Within GGA-PBE, Hf2ZrTaSi8 (C222) is found to have a volume per atom of 15.9 A^3/atom.

Ag3In2BiO6 (C2/m) was studied in r2SCAN+rVV10, where its volume per atom equals 15.6 A^3/atom.

B2AlAsSb2 (P3m1) was studied in SevenNet-l3i5 (machine-learned potential), where its volume per atom equals 19.7 A^3/atom.

Within r²SCAN, AgPtGa8 (C222) (remark: doubtful) is found to have a volume per atom of 18.6 A^3/atom.

InGaSe2 (P-3m1) was studied in PBE+D3(BJ), where its volume per atom equals 26.9 A^3/atom.

Within GGA-PBEsol, CoCu2 (I4/mmm) is found to have a volume per atom of 11.0 A^3/atom.

CuPt-ordered AlGaAs2 (R3m) was studied in GFN1-xTB (tight binding), where its volume per atom equals 22.8 A^3/atom.

Within WC, B2AsSb (R3m) is found to have a volume per atom of 15.7 A^3/atom.

Within optB88-vdW, CsCl-type nickel monoaluminide is found to have a volume per atom of 12.0 A^3/atom. Experiment gives NiAl (Pm-3m) a volume of 11.96 Å³/atom (diffraction).

Within DFT-LDA, CuScAsCl (R3m) is found to have a volume per atom of 21.2 A^3/atom.

Mg2LiNi3In2 (P-4m2) was studied in GGA-PBE, where its volume per atom equals 15.4 A^3/atom.

Zr2PbSiO8 (I-4m2) was studied in GGA-PBEsol, where its volume per atom equals 12.4 A^3/atom.

GeSiO4 (Pmn2_1) was studied in GGA-PBEsol, where its volume per atom equals 8.6 A^3/atom.

MgZnO2 (P4/mmm) was studied in GGA-PBE, where its volume per atom equals 10.0 A^3/atom.

In4SnGeSi2O14 (Cm) was studied in GGA-PBEsol, where its volume per atom equals 12.9 A^3/atom.

Mo4S3Se2Te3 (Cm) was studied in PBE+D3(BJ), where its volume per atom equals 20.5 A^3/atom.